formula & symmetry & case & functional & result & experiment \\
\hline
cobalt zinc germanide Co$_2$ZnGe & Fm$\bar{3}$m, no. 225 & - & r2SCAN, harmonic & lowest optical phonon at Γ (negative if imaginary) by r2SCAN 207 cm⁻¹; highest phonon at Γ without the LO shift by r2SCAN 249 cm⁻¹; lowest phonon among the waves that double the cell (negative if imaginary) by r2SCAN 106 cm⁻¹; most imaginary phonon (negative, or 0 if there is none) by r2SCAN 0 cm⁻¹; top of the phonon spectrum by r2SCAN 288 cm⁻¹; mean phonon frequency by r2SCAN 191 cm⁻¹ & - \\
zinc tin sulfide Zn$_2$SnS$_4$ & I$\bar{4}$, no. 82 & - & r2SCAN & shear modulus 26 GPa; Young's modulus 65 GPa & - \\
thortveitite-type indium digermanate & - & - & the RPA on the volume (on r2SCAN's orbitals) & volume by the RPA 12.87 Å³ per atom & volume = 12.73 Å³/atom (300 K, diffraction) \\
hR24-tungsten triboride & R$\bar{3}$m, no. 166 & - & r2SCAN & volume 9.1 Å³/atom & - \\
Sm3Lu & P63/mmc & - & r2SCAN & shear modulus 24 GPa; Young's modulus 59 GPa & - \\
KCrF3 & C2/m & u: 3.0, double counting: following, bands: pbesol, kelvin: 600 & PBEsol+DMFT at 600 K with U = 3 eV, paramagnetic & paramagnet's gap by DMFT 1.9 eV; paramagnet's largest lasting local moment along one axis by DMFT 3.91 μB; largest instantaneous local moment along one axis by DMFT 3.95 μB & - \\
lead aluminum oxide PbAl$_2$O$_5$ & Cmcm, no. 63 & - & r2SCAN & bulk modulus 152 GPa & - \\
NaCaAsO$_4$ & Pnma, no. 62 & - & r2SCAN & bulk modulus 69 GPa & - \\
Cu2GaBO4 & I-4 & - & r2SCAN & density 5.78 g/cm³; energy above competing phases 183 meV/atom; cohesive energy 5.01 eV/atom & - \\
3R-silver indium oxide & - & - & HSE06 & calculated least direct gap 2.56 eV & smallest direct gap = 3.0 eV (3-layer polytype, powder, diffuse reflectance) \\
NaYO2 & C2/c & - & r2SCAN & volume 13.6 Å³/atom & volume = 13.62 Å³/atom (diffraction) \\
CsSb$_5$Te$_8$ & C2/m, no. 12 & - & r2SCAN+rVV10 & energy of formation -0.26 eV/atom & - \\